Calculated properties

Al4N3P (space group Cm) / r2SCAN / mean distance from Al to its 4 nearest neighbours 2.022 Å
ordered Al0.25Ga0.75OF (space group P3m1) / rVV10 / lowest optical phonon at the zone centre (negative if imaginary) 30.70 cm⁻¹
ordered Sc2S0.5Se1.5Te (space group R3m), in the unit cell of In4SSe3Te2 / rVV10 (remark: without LO-TO splitting) / top optical phonon 263 cm⁻¹
ordered K0.5Rb0.5AgO2 (space group Amm2) / LDA / mean electron mass 1.08 electron masses
Sn2Si3Ge3 (space group Cm) / r2SCAN / volume 24.5 Å³ per atom
Ta4Cu3AgAl4 (space group P2/m) / MACE-MPA-0 (machine-learned potential) / transverse speed of sound in a polycrystal 3.032 km/s / elastic Debye temperature 408.7 K
AuGeLiS2Se2Sr (space group P1) / HISS / transverse speed of sound in a polycrystal 1.774 km/s / elastic Debye temperature 204.7 K
A15 GaV3 / HSE06 / energy of formation -0.22 eV per atom
GaBAl4N6 (space group Cm) / RPA@r2SCAN / energy of formation -1.23 eV per atom
BaY2O4 (space group Cmcm) / AM05 / calculated smallest direct gap 2.917 eV
Sr2PdZnN (space group P4/mmm) / MS-B86bl / density of states within about 0.2 eV of the Fermi level 0.367 states/eV per atom
PdRhZn2 (space group P4/mmm) / WC (remark: doubtful) / mean Fermi velocity 7.547 10⁵ m/s
ordered YGa0.5Al0.5 (space group P4/mmm) / PBEsol / resistivity at 300 K 20.8 μΩ cm
HgPbSSe (space group P6_3mc) / N12-SX / calculated band gap 1.17 eV
As3B5In2N4 (space group Cm) / optB86b-vdW / calculated band gap 0.00 eV
Au (space group R-3m) / vdW-DF-C09 (remark: doubtful) / mean Fermi velocity 12.92 10⁵ m/s
BiCl6In (space group P312) / HSE06+D3 / lowest optical phonon at the zone centre (negative if imaginary) 37.26 cm⁻¹
Au3Cs3P2 (space group R-3m), uniaxial ε_[11-20] = +2.25%, ε⊥ = 0 / DD-PBE0 / calculated smallest direct gap 2.046 eV
Cs2NaTaTe4 (space group I-42m) / HSE06 / calculated band gap 2.07 eV
Mg2Cd2STe3 (space group Cm), at 0.5 GPa / r2SCAN / static permittivity 8.6
TaAl3 (space group Pm-3m) / r2SCAN / density of states within about 0.2 eV of the Fermi level 0.500 states/eV per atom / mean Fermi velocity 6.054 10⁵ m/s
Y2C electride (space group R-3m) / rev-vdW-DF2 / density of states within about 0.2 eV of the Fermi level 0.908 states/eV per atom / mean Fermi velocity 2.204 10⁵ m/s
33R-SiC (space group R3m), +0.5% biaxial strain in the (11-20) plane / r2SCAN (remark: without LO-TO splitting) / top optical phonon 956 cm⁻¹ [observed: unstrained SiC (3-layer polytype, F-43m): highest zone-centre phonon = 795 cm⁻¹ (Raman)]
F8LaSrY (space group C2) / HSE06+BSE (remark: doubtful) / binding energy of the lowest direct exciton 2.336 eV / energy of the lowest bright exciton 7.017 eV / refractive index at 589 nm with excitons 1.626